Simulation summary

## WZ aluminum arsenide
GW (G₀W₀@PBE) results
calculated min. direct gap: 2.478 eV
measured: AlAs (F-43m): smallest direct gap = 3.13 eV (Γ point)

## Sn3SSe5 (R3)
PBE+D3(BJ) results
calculated min. direct gap: 0.750 eV
measured: Sn3SSe5 (alloy, P-3m1): optical gap = 1.41 eV (300 K, piezoreflectance)

## lanthanum lutetium oxide (LaLuO3) (R-3c), at 16 GPa
HSE06@PBE results
calculated min. direct gap: 6.440 eV
measured: LaLuO3 (perovskite, Pnma) at ambient pressure: optical gap = 5.6 eV

## Mg2Sb2Te5 (P-3m1)
PBE+D3(BJ) results
remark: doubtful: the gap is so narrow that the bands may be crossed or inverted
calculated min. direct gap: 0.337 eV

## Bi2SeTe2, two-dimensional structure
HSE06@PBE results
calculated min. direct gap: 1.786 eV

## BeHgS2 (R3m)
PBE0@PBE results
calculated min. direct gap: 2.473 eV

## HfSSe (P3m1)
GW (G₀W₀@PBE) results
calculated min. direct gap: 2.476 eV

## ordered Ga0.5Al0.5As (P3m1)
r2SCAN+D3(BJ) results
calculated min. direct gap: 1.231 eV

## AgCu3O2 (Cmce), +2% biaxial strain in the (001) plane
PBE+D3(BJ)+U results
calculated min. direct gap: 0.604 eV

## Al3GaN4 (P3m1)
HSE06@PBE results
calculated min. direct gap: 4.451 eV
measured: Al0.75Ga0.25N (alloy, wurtzite, P63mc): band gap = 5.25 eV (film, 300 K, deep-UV photoluminescence)

## ScPb2SbO6 (P4/mmm), +3.6% biaxial strain in the (100) plane
DFT-HSE06 results
calculated min. direct gap: 3.165 eV

## cubic CaZrO3 (Pm-3m), at 3 GPa
PBE0@PBE results
calculated min. direct gap: 6.364 eV

## GaAlO3 (R3c)
HSE06@PBE results
calculated min. direct gap: 5.434 eV
measured: GaAlO3 (alloy, R-3c): band gap = 6.45 eV (film, XPS energy-loss onset)

## carbon (C), two-dimensional structure, +4% uniaxial strain in its plane, at right angles to a shortest lattice vector
AM05 results
remark: doubtful: the gap is so narrow that the bands may be crossed or inverted
calculated min. direct gap: 0.015 eV

## rock-salt aluminum nitride
GW (G₀W₀@PBE) results
calculated min. direct gap: 7.045 eV
measured: AlN (F-43m): smallest direct gap = 5.93 eV (film, spectroscopic ellipsometry)

## ScY3O6 (P-3m1)
DFT (LDA) results
calculated min. direct gap: 3.287 eV